Calculated properties

DFT-PBEsol predicts that MgZnInAl2 (I4mm) has a volume of 19.8 Å³ per atom. SevenNet-0 (machine-learned potential) gives Mg3Pt3Zn2 (Immm) (+0.5% biaxial strain in the (001) plane) a volume of 15.6 Å³ per atom. PET-MAD-S 1.6 (machine-learned potential) gives Cu4Al4Se7S (Imm2) a volume of 21.1 Å³ per atom. DFT-PBEsol gives Yb6O6SeS2 (P-31m) a volume of 15.3 Å³ per atom. DFT-PBEsol gives AgSbTe2 (Cmmm) a volume of 26.7 Å³ per atom. As measured, AgSbTe2 (P4/mmm) has a volume of 27.91 Å³/atom (293 K, diffraction). PET-MAD-S 1.6 (machine-learned potential) predicts that PbMgZn2Te4 (P3m1) has a volume of 33.7 Å³ per atom. PET-OMAD-S (machine-learned potential) gives Pt5AlGe (P4/mmm) a volume of 15.3 Å³ per atom. DFT (r2SCAN) gives Ni3Pb (Pm-3m) a volume of 13.4 Å³ per atom. SOGGA11 predicts that Ti8Rh (I4/mmm) (under 12 GPa) has a volume of 15.8 Å³ per atom. hybrid DFT (HSE06) predicts that BaCoF6 (R-3m) has a volume of 14.3 Å³ per atom. r²SCAN+rVV10 predicts that PbGe2Cl6 (C2/m) has a volume of 31.1 Å³ per atom. PET-OMat-S (machine-learned potential) gives Hf2Fe2Ir2TlGa (P-4m2) a volume of 15.8 Å³ per atom. hybrid DFT (HSE06) predicts that AgCu2SbTe4 (I-42m) has a volume of 29.8 Å³ per atom. PET-OMat-S (machine-learned potential) gives La4CoNi3O10 (P-1) a volume of 13.1 Å³ per atom. DFT (r2SCAN) predicts that La2PbHfO6 (R3) has a volume of 16.2 Å³ per atom. SevenNet-0 (machine-learned potential) gives CdInAlSe4 (I-4) a volume of 29.0 Å³ per atom. revTPSS predicts that InGaMgSe4 (R3m) has a volume of 25.8 Å³ per atom. rev-vdW-DF2 predicts that SeOI2 (P21/c) (under 1 GPa) has a volume of 28.4 Å³ per atom. hybrid DFT (HSE06) predicts that Cs4CdSc2Cl12 (R-3m) has a volume of 30.8 Å³ per atom. DFT-PBEsol predicts that WMo2Pt2 (I4mm) has a volume of 15.3 Å³ per atom. MACE-MPA-0 (machine-learned potential) predicts that Ti10Mn8FeRu (I4/mmm) has a volume of 13.4 Å³ per atom. r²SCAN+D3(BJ) predicts that C6H3I2NSe3 (P-1) (+1.5% uniaxial strain along [010]) has a volume of 18.3 Å³ per atom. hybrid DFT (HSE06) predicts that fluorite-type PbO2 (under 3 GPa) has a volume of 12.0 Å³ per atom. Experiment gives PbO2 (P42/mnm) at ambient pressure a volume of 13.88 Å³/atom (diffraction). DFT-PBEsol gives NbFeIrNi (Pmmm) a volume of 13.0 Å³ per atom. rVV10 gives C10Br8N2 (P21/c) a volume of 20.2 Å³ per atom. PET-OMat-S (machine-learned potential) predicts that In4AlP5 (I-4m2) has a volume of 25.2 Å³ per atom. DFT (r2SCAN) gives chalcopyrite AgAlSe2 (I-42d) (uniaxial [110] strain of +1.6%) a volume of 24.7 Å³ per atom. Experimentally, unstrained AgAlSe2 (I-42d) has a volume of 23.83 Å³/atom (diffraction). DFT (r2SCAN) predicts that BeZnSeTe (I-4m2) has a volume of 22.7 Å³ per atom. vdW-DF3-opt1 gives R-Nb2O5 (C2/m) a volume of 14.0 Å³ per atom. Measurements on Nb2O5 (C2/m) find a volume of 14.64 Å³/atom (diffraction). GFN1-xTB (tight binding) gives Bi2Te3 (C2/m) a volume of 27.6 Å³ per atom. In the lab, Bi2Te3 (R-3m) shows a volume of 33.87 Å³/atom (diffraction). PET-OMat-S (machine-learned potential) gives TaNb5W4Mo2 (I4mm) a volume of 17.1 Å³ per atom. PET-OMat-S (machine-learned potential) gives Sc6ZnS2 (P-62m) (ordered, space group P-62m, 0% unlike pairs) a volume of 19.3 Å³ per atom.